{"formula": "Janus SnSSe", "sg": "P3m1", "case": "-1% biaxial strain in the (0001) plane", "xc": "GW (G0W0 from PBE)", "remark": "doubtful: the step to a band edge, which was taken from another method's bands, may not hold here", "computed band gap [eV]": 1.34, "measured": "SnSSe (alloy, P-3m1): band gap 1.59 eV (nanostructure, diffuse reflectance)"}
{"formula": "orthorhombic BaI2", "xc": "PBE+D3(BJ)", "computed band gap [eV]": 3.52}
{"formula": "InCoFe2", "sg": "P4/mmm, no. 123", "xc": "DFT-PBE", "computed band gap [eV]": 0.00}
{"formula": "InAlSc8N10", "sg": "P2/m, no. 10", "case": "+4.5% biaxial strain in the (001) plane", "xc": "DFT-HSE06", "remark": "doubtful: the step to a band edge, which was taken from another method's bands, may not hold here", "computed band gap [eV]": 1.20}
{"formula": "Al2InSb3", "sg": "P3m1, no. 156", "xc": "HSE06@PBE", "computed band gap [eV]": 1.37}
{"formula": "Ga8PAs6Sb", "sg": "Pmm2, no. 25", "case": "-1% biaxial strain in the (001) plane", "xc": "HSE06@PBE", "computed band gap [eV]": 1.12}
{"formula": "Sn3Cu2Ag10Sb", "sg": "Pm, no. 6", "case": "-0.8% uniaxial strain along [010]", "xc": "DFT-PBEsol", "computed band gap [eV]": 0.00}
{"formula": "WSeTe", "sg": "R3m", "xc": "PBE0@PBE", "computed band gap [eV]": 1.77}
{"formula": "8H-SiC", "sg": "P63mc, no. 186", "xc": "DFT-r2SCAN", "computed band gap [eV]": 2.13, "measured": "band gap 2.86 eV (8H, indirect, exciton gap)"}
{"formula": "cubic SnSrO3", "sg": "Pm-3m, no. 221", "xc": "HSE06@PBE", "computed band gap [eV]": 3.18, "measured": "SnSrO3 (Pnma): band gap 4.0 eV (approximate value)"}
{"formula": "Sn3SSeTe", "sg": "I4mm, no. 107", "case": "+1% biaxial strain in the (100) plane", "xc": "DFT-PBEsol", "computed band gap [eV]": 0.00}
{"formula": "Mo2W2S5Se3", "case": "freestanding sheet, +3.6% uniaxial strain in its plane, at right angles to a shortest lattice vector", "xc": "HSE06@PBE", "computed band gap [eV]": 1.85}
{"formula": "W2TaSi6", "sg": "Fmmm", "xc": "LAK", "computed band gap [eV]": 0.00}
{"formula": "Ge2Al2O5", "sg": "P-3m1", "xc": "rSCAN", "computed band gap [eV]": 0.00}
{"formula": "GeSi7", "sg": "Cm, no. 8", "case": "at 2 GPa", "xc": "DFT-HSE06", "computed band gap [eV]": 1.12}
{"formula": "CdZn3S2Se2", "sg": "P3m1", "case": "+2.4% uniaxial strain along [1-100], other dimensions held", "xc": "AM05", "computed band gap [eV]": 0.64}